compound  symmetry  method  remark  result  experiment
NiPdSe<sub>4</sub> (nickel palladium selenide)  P2/m, monoclinic  r²SCAN+rVV10  -  3d-projected local density of states at the Fermi level per eV per nickel atom 0.55; 4d-projected local density of states at the Fermi level per eV per palladium atom 0.30; 4p-projected local density of states at the Fermi level per eV per selenium atom 0.39  -
Gd<sub>5</sub>Pb<sub>3</sub> intermetallic  P6<sub>3</sub>/mcm, hexagonal  r2SCAN meta-GGA  -  closest Gd–Pb contact distance 3.13 angstrom; shortest Gd–Gd bond length 3.31 angstrom  -
SrAu<sub>2</sub>Sn intermetallic  P6<sub>3</sub>/mmc, hexagonal  r2SCAN meta-GGA  metallic, and in good metals electrons carry most of the heat  ratio of bulk modulus to shear modulus 2.45; compressional wave velocity 2.86 km/s; transverse sound velocity 1.47 km/s; average sound speed v<sub>avg</sub> 1.64 km/s; θ<sub>Debye</sub> 167 K; minimum lattice thermal conductivity 0.37 W/m-K  -
MgNiO<sub>7</sub>P<sub>2</sub>  P2<sub>1</sub>/c, monoclinic  r²SCAN+U  -  ratio of bulk modulus to shear modulus 1.92; compressional wave velocity 7.74 km/s; transverse sound velocity 4.29 km/s; average sound speed v<sub>avg</sub> 4.78 km/s; θ<sub>Debye</sub> 643 K; minimum lattice thermal conductivity 1.9 W/m-K  -
InAlO<sub>3</sub> (indium aluminum oxide)  P6<sub>3</sub>/mmc, hexagonal  r2SCAN meta-GGA  -  mean Bader atomic volume of indium 11.0 Å3; mean Bader atomic volume of aluminum 3.5 Å3; mean Bader atomic volume of oxygen 13.3 Å3  -
La<sub>3</sub>Zn<sub>3</sub>Si (lanthanum zinc silicide)  Imm2, orthorhombic  r2SCAN meta-GGA  -  elastic constant C<sub>44</sub> 25.3 GPa; elastic constant C<sub>55</sub> 25.6 GPa; elastic constant C<sub>66</sub> 32.5 GPa  -
LaCo2Si  P63/mmc  r2SCAN meta-GGA  -  net magnetization 0.7 μB/atom  -
RbCuZnS<sub>2</sub> (rubidium copper zinc sulfide)  Cmme, orthorhombic  r2SCAN meta-GGA  -  formation energy -0.9 eV per atom  -
NdB<sub>4</sub> (neodymium boride)  P4/mbm, tetragonal  r2SCAN meta-GGA  -  formation energy -0.6 eV per atom  formation enthalpy = -266 kJ/mol (give or take 0.016, at 298 K)
Mg<sub>8</sub>Pd<sub>2</sub>Bi intermetallic  C2/m, monoclinic  r2SCAN meta-GGA  -  real part of the dielectric constant at a wavelength of 633 nm -16; optical dielectric constant (imaginary part, 633 nm) 21  -
Y<sub>2</sub>Mg intermetallic  P4/mmm, tetragonal  r2SCAN meta-GGA  -  spectral position of the reflectivity minimum 580 nm; minimum reflectance of the dip 47 %  -
β-B<sub>4</sub>O<sub>7</sub>Zn  -  r²SCAN shifted to the HSE06 gap  -  threshold energy for direct absorption of 1 per micrometer 8.43 eV; calculated absorption onset energy minus bandgap 0.69 eV; threshold energy for direct absorption of 10 per micrometer 8.91 eV; direct contribution to the absorption coefficient at 589 nm 0.00 per μm; photovoltaic efficiency limit of a 0.5 μm film from direct optical transitions 0.0 %  -